With DFT-PBEsol, we obtain for Al3Te2Se in C2/m a volume of 22.8 Å³ per atom.

Calculations on CSiSn8 in I-4 with r2SCAN+SOC yield a formation energy of 0.26 eV per atom.

With PBEsol+D3(BJ), we obtain for PSbSiZn in Cc a computed band gap of 0.84 eV.

With PET-MAD-S 1.6 (machine-learned potential), we obtain for ordered Cs0.5Rb0.5K2TeH in I4/mmm a formation energy of -0.83 eV per atom.

Calculations on Pt3RhZn4 in P4/mmm (+3% shear strain between [100] and [001]) with DFT-HSE06 yield a computed band gap of 0.00 eV.

With vdW-DF-C09, we obtain for LiZn2GaPb in I-4m2 a formation energy of 0.15 eV per atom.

Calculations on NbPt2 in Immm (+2% uniaxial strain along [010]) with DFT-r2SCAN yield a lattice constant a of 2.787 Å, a lattice constant b of 4.050 Å, a lattice constant c of 8.449 Å, a density of 16.82 g/cm³, a mean distance to the nearest neighbour of 2.787 Å and a shortest distance from Nb to its first shell of neighbours of 2.787 Å. As measured, NbPt2 (Immm) has a = 2.801, b = 3.951, c = 8.459 Å (diffraction, on the paper's own axes).

Calculations on LiLuNiSn in F-43m (+2% biaxial strain in the (001) plane, other dimensions held) with DFT-r2SCAN (remark: without LO-TO splitting) yield a highest zone-center phonon of 366 cm⁻¹.